lanthanum copper oxytelluride (space group #129), structure relaxed at the r²SCAN level; r2SCAN with independent particles and HSE06's gap, where absorption reaches 1 per μm; theoretical optical band gap energy: 2.40 eV [experimental value: band gap 2.3 eV (ZrCuSiAs type)]
Nd3Ga3Ge2O10S3 (space group #190), structure relaxed at the r²SCAN level; r2SCAN with independent particles and HSE06's gap, where absorption reaches 1 per μm (remark: 4f levels left out); theoretical optical band gap energy: 4.64 eV
ZnS2 (space group Pa-3), on the r2SCAN structure; G0W0 and the Wannier-Mott model, for the lowest exciton, which may be dark or indirect (remark: estimated for the indirect exciton, with the direct one at 3.03 eV, and with the binding by the Wannier–Mott model); theoretical optical band gap energy: 2.64 eV [experimental value: band gap 2.7 eV]
TlHgCl3 (space group #62), using the r2SCAN-rVV10 relaxed structure; r2SCAN+rVV10 with independent particles and HSE06's gap, where absorption reaches 1 per μm; theoretical optical band gap energy: 3.81 eV [experimental value: band gap 2.74 eV (single crystal, 292 K, optical absorption edge)]
Sb5O7I (space group #14), using the r2SCAN-rVV10 relaxed structure; r2SCAN+rVV10 with independent particles and HSE06's gap, where absorption reaches 1 per μm; theoretical optical band gap energy: 3.73 eV [experimental value: optical gap 3.3 eV (2MC, single crystal, 298 K, optical absorption edge)]
chalcopyrite ZGP (space group #122), structure relaxed at the r²SCAN level; r2SCAN with independent particles and HSE06's gap, where absorption reaches 1 per μm (remark: by direct transitions alone, 0.48 eV above the indirect gap); theoretical optical band gap energy: 2.37 eV [experimental value: band gap 2.2 eV]
rocksalt strontium monotelluride (space group #225), using the r2SCAN-rVV10 relaxed structure; r2SCAN+rVV10 with independent particles and HSE06's gap, where absorption reaches 1 per μm (remark: by direct transitions alone, 0.82 eV above the indirect gap); theoretical optical band gap energy: 3.26 eV [experimental value: smallest direct gap 3.6 eV (optical spectroscopy)]
caesium iodate (space group #160), structure relaxed at the r²SCAN level; r2SCAN with independent particles and HSE06's gap, where absorption reaches 1 per μm; theoretical optical band gap energy: 4.31 eV [experimental value: band gap 4.2 eV (powder)]
chalcopyrite zinc silicon diphosphide, structure relaxed at the r²SCAN level; r2SCAN with independent particles and HSE06's gap, where absorption reaches 1 per μm; theoretical optical band gap energy: 2.91 eV [experimental value: band gap 2.13 eV (77 K, pseudodirect or indirect, weak, E perpendicular to c, possibly defect-related, absorption)]
2H-tungsten(IV) selenide, using the r2SCAN-rVV10 relaxed structure; r2SCAN+rVV10 with independent particles and HSE06's gap, where absorption reaches 1 per μm (remark: by direct transitions alone, 0.44 eV above the indirect gap); theoretical optical band gap energy: 1.94 eV [experimental value: band gap 1.2 eV (2H, bulk, indirect)]
Ba2InSbSe5 (space group #36), using the r2SCAN-rVV10 relaxed structure; G0W0 and the Wannier-Mott model, for the lowest exciton, which may be dark or indirect (remark: estimated for the indirect exciton, with the direct one at 2.23 eV, and with the binding by the Wannier–Mott model); theoretical optical band gap energy: 1.71 eV [experimental value: band gap 1.92 eV (powder)]
rubidium cobalt trifluoride (space group #221), r2SCAN+U relaxed structure; r2SCAN+U with independent particles and G0W0's gap, where absorption reaches 1 per μm; theoretical optical band gap energy: 6.93 eV
Ba4Ga4SnSe12 (space group P-421c), on the r2SCAN+rVV10 structure; G0W0 and the Bethe-Salpeter equation, for the lowest exciton, which may be dark or indirect; theoretical optical band gap energy: 2.69 eV [experimental value: band gap 2.16 eV (tetragonal)]
chalcostibite copper antimony disulphide, using the r2SCAN-rVV10 relaxed structure; r2SCAN+rVV10 with independent particles and HSE06's gap, where absorption reaches 1 per μm (remark: by direct transitions alone, 0.11 eV above the indirect gap); theoretical optical band gap energy: 1.73 eV [experimental value: band gap 1.5 eV]
natrotantite (Na2Ta4O11), structure relaxed at the r²SCAN level; r2SCAN with independent particles and HSE06's gap, where absorption reaches 1 per μm (remark: by direct transitions alone, 0.14 eV above the indirect gap); theoretical optical band gap energy: 5.19 eV [experimental value: band gap 4.1 eV (powder, UV-vis diffuse reflectance)]
chalcopyrite AGS, structure relaxed at the r²SCAN level; r2SCAN with independent particles and r2SCAN's gap, where absorption reaches 1 per μm; theoretical optical band gap energy: 1.82 eV [experimental value: band gap 2.73 eV (chalcopyrite, 300 K)]
zero-dimensional perovskite Cs4PbBr6 (space group R-3c), on the r2SCAN+rVV10 structure; r2SCAN+rVV10 with independent particles and HSE06's gap, where absorption reaches 1 per μm; theoretical optical band gap energy: 4.78 eV [experimental value: optical gap 3.6 eV (powder, 295 K, diffuse reflectance)]
silver(I) iodate (space group #29), using the r2SCAN-rVV10 relaxed structure; r2SCAN+rVV10 with independent particles and HSE06's gap, where absorption reaches 1 per μm (remark: by direct transitions alone, 0.14 eV above the indirect gap); theoretical optical band gap energy: 3.97 eV [experimental value: band gap 3.4 eV (approximate value)]
Li2MoO3(TeO3) (space group #14), structure relaxed at the r²SCAN level; G0W0 and the Bethe-Salpeter equation, for the lowest exciton, which may be dark or indirect (remark: estimated for the indirect exciton, with the direct one at 3.99 eV); theoretical optical band gap energy: 3.90 eV
KGaSnSe4 (space group #23), using the r2SCAN-rVV10 relaxed structure; r2SCAN+rVV10 with independent particles and HSE06's gap, where absorption reaches 1 per μm; theoretical optical band gap energy: 3.15 eV [experimental value: KGaSnSe4 (γ, cubic, Pa-3): band gap 2.1 eV]
zirconium triselenide (space group #11), using the r2SCAN-rVV10 relaxed structure; r2SCAN+rVV10 with independent particles and HSE06's gap, where absorption reaches 1 per μm (remark: by direct transitions alone, 0.61 eV above the indirect gap); theoretical optical band gap energy: 1.64 eV [experimental value: optical gap 1.25 eV (ZrSe3 type)]
LiSrBO3 (space group #14), structure relaxed at the r²SCAN level; G0W0 and the Bethe-Salpeter equation, for the lowest exciton, which may be dark or indirect (remark: estimated for the indirect exciton, with the direct one at 6.84 eV); theoretical optical band gap energy: 6.57 eV [experimental value: LiSrBO3 (P21/c): optical gap 5.81 eV (powder, Gd-doped phosphor study, sol-gel, diffuse reflectance)]
RuSe2 (space group Pa-3), on the r2SCAN structure; r2SCAN with independent particles and HSE06's gap, where absorption reaches 1 per μm (remark: by direct transitions alone, 0.58 eV above the indirect gap); theoretical optical band gap energy: 1.84 eV [experimental value: optical gap 1.0 eV (298 K)]
RbTbSe2 (space group #166), using the r2SCAN-rVV10 relaxed structure; G0W0 and the Bethe-Salpeter equation, for the lowest exciton, which may be dark or indirect (remark: estimated for the indirect exciton, with the direct one at 3.93 eV; 4f levels left out); theoretical optical band gap energy: 3.16 eV
BaLa2In2Se7 (space group #55), using the r2SCAN-rVV10 relaxed structure; r2SCAN+rVV10 with independent particles and HSE06's gap, where absorption reaches 1 per μm; theoretical optical band gap energy: 1.90 eV
2H-molybdenum(IV) selenide, using the r2SCAN-rVV10 relaxed structure; r2SCAN+rVV10 with independent particles and HSE06's gap, where absorption reaches 1 per μm (remark: by direct transitions alone, 0.43 eV above the indirect gap); theoretical optical band gap energy: 1.82 eV [experimental value: band gap 1.1 eV (2H, indirect)]
Na2SrGeS4 (space group #161), structure relaxed at the r²SCAN level; G0W0 and the Bethe-Salpeter equation, for the lowest exciton, which may be dark or indirect; theoretical optical band gap energy: 3.99 eV [experimental value: band gap 3.8 eV (powder, optical absorption edge)]
SrIn2O4 (space group Pnma), on the r2SCAN structure; G0W0 and the Bethe-Salpeter equation, for the lowest exciton, which may be dark or indirect; theoretical optical band gap energy: 3.64 eV [experimental value: band gap 3.6 eV (tunnel structure)]
MgAl2O4 spinel (space group Fd-3m), on the r2SCAN structure; G0W0 and the Bethe-Salpeter equation, for the lowest exciton, which may be dark or indirect; theoretical optical band gap energy: 8.17 eV
Ba2BiInSe5 (space group #36), using the r2SCAN-rVV10 relaxed structure; G0W0 and the Wannier-Mott model, for the lowest exciton, which may be dark or indirect (remark: estimated for the indirect exciton, with the direct one at 2.32 eV, and with the binding by the Wannier–Mott model); theoretical optical band gap energy: 2.03 eV [experimental value: optical gap 1.4 eV (powder, 298 K, diffuse reflectance)]
zincblende zinc(II) selenide, structure relaxed at the r²SCAN level; r2SCAN with independent particles and HSE06's gap, where absorption reaches 1 per μm; theoretical optical band gap energy: 2.44 eV [experimental value: band gap 2.6 eV (0 K)]
α-trizinc diphosphide (space group #137), structure relaxed at the r²SCAN level; G0W0 and the Wannier-Mott model, for the lowest exciton, which may be dark or indirect (remark: with the binding by the Wannier–Mott model); theoretical optical band gap energy: 1.20 eV [experimental value: band gap 1.5 eV (tetragonal, direct)]